Simulation summary

| Compound | Symmetry | System | Method | Remark | Result | experiment |
|---|---|---|---|---|---|---|
| AlS (aluminium monosulfide) | - | two-dimensional crystal | HSE06@PBE | - | theoretical band gap Eg 2.92 eV | - |
| RbInZr2O6 | #121 | at a pressure of 4 GPa | revTPSS | - | theoretical min. direct gap 1.825 eV | - |
| GaAlP2 | P3m1 | on the lattice of GaAlAs2 | LDA | - | bulk modulus K 52 GPa | - |
| MnCoGe | #194 | (0001) plane strained biaxially by +1% | LDA | - | mean density of states in a window of roughly ±0.2 eV centred on EF 0.726 states/eV per atom; spin polarisation near the Fermi level -7.77 %; largest local magnetic moment (spin contribution) 2.886 μ_B | MnCoGe (hexagonal Ni2In-type, P63/mmc): ordered moment 2.4 μB (for Mn, NMR) |
| BP | R-3m | - | RPBE+D3 | - | theoretical band gap Eg 0.84 eV | BP (F-43m): band gap 2.0 eV (300 K) |
| Ta2O5 | Cmmm | +0.8% uniaxial strain along [010] | SevenNet-l3i5 (machine-learned potential) | - | E(ε) − E(0) 0.684 meV atom⁻¹; applied uniaxial stress (σ > 0 for tension) 1.927 GPa | - |
| CuAu-ordered GaAlN2 | P-4m2 | +2% biaxial strain in the (001) plane | MACE-MPA-0+D3(BJ) (machine-learned potential) | without LO-TO splitting | ω_max(Γ) 684 1/cm | - |
| MgZn4S3Se2 | R3m | - | PET-MAD-S 1.6+D3(BJ) (machine-learned potential) | - | lowest zone-center optical phonon frequency (negative if imaginary) 38.20 1/cm | - |
| InGa2PAs2 | I-4m2 | - | LDA | - | lowest zone-center optical phonon frequency (negative if imaginary) 56.98 1/cm | - |
| Hf3S4Se2 | - | two-dimensional crystal | GLLB-SC | - | theoretical band gap Eg 1.68 eV | - |
| PbHgSe2 | R-3m | - | PBEsol | - | density ρ 9.211 g/cc; average nearest-neighbour interatomic distance 2.908 Å; cell length a 4.189 Å; cell length c 20.13 Å; average of the 6 shortest interatomic distances from the Se site 2.946 Å | - |
| LiNbO3-type ZnTiO3 | R3c | - | PET-OMAD-S (machine-learned potential) | - | cell volume per atom 10.2 Å³/atom | - |